DFT results

rSCAN predicts that an atomically thin sheet of Pt3TeS2Se3 (under an in-plane biaxial strain of -1%) has a theoretical lowest direct band-gap energy E_dir of 1.620 eV.
PET-OMat-S (machine-learned potential) predicts that Ba2TiRuO6 (space group P4/mmm, No. 123) (-3% biaxial strain parallel to (001)) has a mean atomic volume of 12.7 Å³ per atom.
PBE0@PBE predicts that SnS2 (space group I-42d) (+2.4% shear strain between [001] and [110]) has a theoretical lowest direct band-gap energy E_dir of 3.221 eV. In experiments on unstrained SnS2 (P-3m1), the smallest direct gap is 2.88 eV (optical measurement).
PBEsol predicts that TiSi2NbC4 (space group P3m1, No. 156) (-0.8% biaxial strain parallel to (0001)) has a mean atomic volume of 11.7 Å³ per atom.
PBE predicts that HfVO4 (space group P-42_1m, No. 113) (-2% biaxial strain parallel to (001)) has an average DOS within approximately ±0.4 eV of the Fermi level of 0.350 states/eV per atom, a spin polarization around the Fermi energy of 97.84 % and a largest atomic spin magnetic moment of 1.018 μB.
r2SCAN predicts that TaNb2N3 (space group Pmn2_1, No. 31) (-0.8% biaxial strain parallel to (001)) has an average DOS within approximately ±0.4 eV of the Fermi level of 0.081 states/eV per atom, a strain energy of 3.690 meV atom⁻¹ and an average in-plane normal stress (+ tensile, − compressive) of -6.367 GPa.
PBE predicts that Fe3Pd (space group Cmmm, No. 65) (at p = 3 GPa) has a total magnetic moment per atom of 2.05 Bohr magnetons per atom.
PBE predicts that ordered SrZr0.5Hf0.5O3 (space group I4/m, No. 87) has a theoretical band gap of 3.95 eV.
GFN1-xTB (tight binding) predicts that hexagonal close-packed Pd has a lowest optical-branch frequency at the BZ center (negative for an imaginary mode) of 59.29 cm^-1.
LAK predicts that GaB2N2As (space group P3m1, No. 156) has an average DOS within approximately ±0.2 eV of the Fermi level of 0.020 states/eV per atom.
r2SCAN predicts that ZnIn2S4 (space group I-4) has an electron effective mass m* of 0.22 mₑ.
PET-MAD-S 1.6 (machine-learned potential) predicts that vacancy-ordered double perovskite K2TiCl6 has a mean atomic volume of 26.3 Å³ per atom. In the lab, K2TiCl6 (Fm-3m) shows a volume of 26.08 Å³/atom (diffraction).